compound, symmetry, system, functional, remark, result, measured
CuGaSeS, I212121, -, ensemble Monte Carlo (on r²SCAN's valleys corrected by HSE06), -, fall of the electrons' velocity between the field of its maximum and twice that field 30 %; maximum drift velocity of electrons 1.77 10⁷ cm/s; field at which electrons reach 90% of their maximum velocity 17 kV/cm; electron mobility along the field by Monte Carlo 1400 cm²/(V s); field at the electrons' peak velocity 25 kV/cm; mean energy of electrons at 100 kV/cm 0.763 eV, -
(131)-oriented orthorhombic Cu5Si2 surface, Cmcm, -, r²SCAN+rVV10, -, surface energy 1.3 J/m², -
(110)-oriented tetragonal Zr10NiSnSb4 surface, I422, spin polarisation off, DFT (r2SCAN), -, work function 3.9 eV, -
rhombohedral Bi6NbO12, R-3, -, DFT (PBEsol), -, density 9.01 g/cm³; energy above competing phases 32 meV/atom; states at Fermi level 0.58 per eV per atom, -
orthorhombic CaPbTi2O6, Amm2, -, DFT (r2SCAN), -, volume 13 Å³ per atom, -
Ti3GeO8, Cmmm, -, an optimally tuned hybrid with spin-orbit coupling, -, calculated band gap 3.2 eV, -
tetragonal Ti2Ni2In, P4_2/mnm, -, DFT (r2SCAN), -, "phonon-limited resistivity at 300 K along the best direction in r2SCAN, with any correction for spin-orbit coupling 34.09 μΩ cm; product of density and phonon-limited resistivity at 300 K 450.3 μΩ cm g/cm³", -
monoclinic LiSb4Te7, Cm, spin polarisation off, r²SCAN+rVV10, -, volume 31 Å³ per atom, -
KNb2S4, Imm2, -, "r²SCAN, from the Fermi surface", -, mean plasma frequency 2.18 eV, -
orthorhombic NaScHfO4, Pmc2_1, -, DFT (r2SCAN), -, shear modulus 74 GPa; Young's modulus 185 GPa, -
spinel ZnGa2O4, -, -, hybrid DFT (HSE06), -, calculated band gap 4.4 eV, -
wolframite-type ScTaO4, -, -, "AMSET without the carriers' screening of phonons (r²SCAN's bands fitted to HSE06's, with spin-orbit coupling)", -, share of polar phonons in the pure crystal's scattering of holes at 600 K 94 %; ratio of the best axis's peak power factor with holes at 600 K by AMSET to the worst axis's at that doping 1.7; peak power factor with holes at 600 K by AMSET along the best axis 5.5 μW/(cm K²); conductivity with 10¹⁹ holes per cm³ at 600 K by AMSET 1 S/cm; mobility with 10¹⁹ holes per cm³ at 600 K by AMSET 1 cm²/(V s), -
(111)-oriented monoclinic Cs2N2F surface, C2/m, -, DFT (r2SCAN), -, surface energy 0.1 J/m², -
monoclinic Li6Y(BO3)3, P2_1/c, -, DFT (r2SCAN), -, volume 10 Å³ per atom, volume 9.85 Å³/atom (diffraction)
6H-SiC, P63mc, -, DFT (r2SCAN), -, density 3.22 g/cm³; energy above competing phases -300 meV/atom; cohesive energy 6.44 eV/atom, "density 3210 kg/m³ (6H, 300 K), cohesive energy 6.34 eV per atom (6H)"
tetragonal Rb2TiV2O8, P4bm, "gap: own, wavelength: 2000, pitch: 900, height: 1000", "Meep, on r²SCAN", -, efficiency of a flat lens's zone at 2000 nm 23 %, -
tetragonal Zr3GeO8, I-42m, -, DFT (r2SCAN), -, density 5.97 g/cm³; energy above competing phases 2 meV/atom; cohesive energy 6.91 eV/atom, -
orthorhombic SrPt3O6, Cmmm, -, r²SCAN+rVV10, -, formation energy -1.2 eV per atom, -
BeZnGe2As4, I-42m, -, hybrid DFT (HSE06), -, calculated band gap 0.5 eV, -
trigonal Sn4Se4Br, P-3m1, -, "r²SCAN+rVV10, for the best-conducting or the mean polarisation", above a zero of ε1 at 0.83 eV that is too damped to count, energy of the lowest plasmon for the best-conducting or the mean polarisation 15.83 eV, -
tetragonal Cd2TeSe, P-4m2, -, r²SCAN+rVV10, -, lattice thermal conductivity along a at 300 K by the Boltzmann equation in r2SCAN 3.63 W/(m K); lattice thermal conductivity along b at 300 K by the Boltzmann equation in r2SCAN 3.63 W/(m K); lattice thermal conductivity along c at 300 K by the Boltzmann equation in r2SCAN 3.48 W/(m K); free path beyond which half of the heat is carried at 300 K by the Boltzmann equation in r2SCAN 83.8 nm; mean lattice thermal conductivity with one isotope of each element at 300 K by the Boltzmann equation in r2SCAN 3.61 W/(m K); share of the heat-carrying phonons' scattering that is by four-phonon collisions at 300 K by the Boltzmann equation in r2SCAN 30.6 %, -
Na3PaO4, I4/mmm, -, hybrid DFT (HSE06), -, calculated band gap 5.1 eV, -
beta-LaSc3(BO3)4, -, -, hybrid DFT (HSE06), -, lattice thermal conductivity in its best direction at 300 K by the Boltzmann equation in HSE06 3.49 W/(m K), -
tetragonal BiAl2S4, P4/nnc, -, DFT (r2SCAN), -, calculated least direct gap 3.08 eV, -
hexagonal ZrNbNi6, P-6m2, -, revTPSS, -, formation energy -0.4 eV per atom, -
(310)-oriented monoclinic Y2ZrO5 surface, C2/c, -, DFT (r2SCAN), -, surface energy 0.9 J/m², -
monoclinic Hf2TiN2, C2/m, -, isotropic Eliashberg theory in r²SCAN, -, superconducting temperature by isotropic Eliashberg theory 0.8 K, -
orthorhombic SnClF, Pnma, -, HSE06+D3, -, calculated band gap 4.2 eV, -
(10-11)-oriented trigonal VFe3Al2 surface, P-3m1, -, DFT (r2SCAN), -, surface energy 2.3 J/m², -
(001)-oriented tetragonal BaRh2B2 surface, I4/mmm, -, DFT (r2SCAN), -, work function 2.1 eV, -
orthorhombic Ba2CaP2, Cmc2_1, -, hybrid DFT (HSE06), -, magnetic moment 0.0 μB per atom, -
orthorhombic CdZn2Se3, Imm2, -, r²SCAN+rVV10, -, shear modulus 23 GPa; Young's modulus 62 GPa, -